Mn (#166), +1% biaxial strain in the (0001) plane / PET-OMAD-S (machine-learned potential) / lowest optical phonon at the zone centre (negative if imaginary) 112.2 cm⁻¹
YPb2BiO6 (C2/m) / r²SCAN / lowest optical phonon at the zone centre (negative if imaginary) -46.63 cm⁻¹ / mean electronic relative permittivity 5.642 / long-wavelength refractive index (mean over directions) 2.375
CdHgS2 (I-42d) / optB88-vdW (remark: without LO-TO splitting) / highest zone-center phonon 285 cm-1
RuCu₂Al₂ (#8) / r²SCAN / volume 13.0 Å³/atom
Ta2O5 (Pmmn) / GLLB-SC / theoretical smallest direct gap 5.235 eV [expt.: Ta2O5 (Amm2): band gap = 4.0 eV (powder, diffuse reflectance)]
Cs₂CdSnI₆ (#225) / PBEsol (remark: without LO-TO splitting) / highest zone-center phonon 126 cm-1
θ-Al2O3 (C2/m), -2% biaxial strain in the (001) plane / r²SCAN (remark: without LO-TO splitting) / highest zone-center phonon 851 cm-1 [expt.: unstrained Al2O3 (corundum, R-3c): highest zone-centre phonon = 751 cm⁻¹ (ceramic, Raman backscattering)]
CsIrO₂ (#164) / HSE06 / theoretical smallest direct gap 2.939 eV / shear modulus (Hill average) 55.65 GPa / Young's modulus (Hill average) 145.4 GPa / elastic constant C11 306.6 GPa / elastic constant C12 80.20 GPa / elastic constant C13 32.23 GPa
SnSi₅C₄Ge₂ (#156) / HSE06 / volume 14.3 Å³/atom
MoSi2-type Au₂Al / PBEsol / volume 16.1 Å³/atom
TaTi₃C₂ (#6) / PBEsol / bulk modulus 173 GPa
AuAg₂ (#12), -1.5% biaxial strain in the (001) plane / r²SCAN / lowest optical phonon at the zone centre (negative if imaginary) 46.42 cm⁻¹
BaSrZnMoO₆ (#216) / r²SCAN / lattice constant a 8.023 Å / density 6.203 g/cm³ / mean distance to the nearest neighbour 2.119 Å
Ta₅Mo (#12) / r2SCAN+rVV10 / density of states within about 0.2 eV of the Fermi level 0.982 states/eV per atom
TiRuAl (#63) / PBEsol (remark: without LO-TO splitting) / highest zone-center phonon 474 cm-1
GaBP₂ (#115), +1% uniaxial strain along [001], other dimensions held / PBEsol / theoretical smallest direct gap 0.663 eV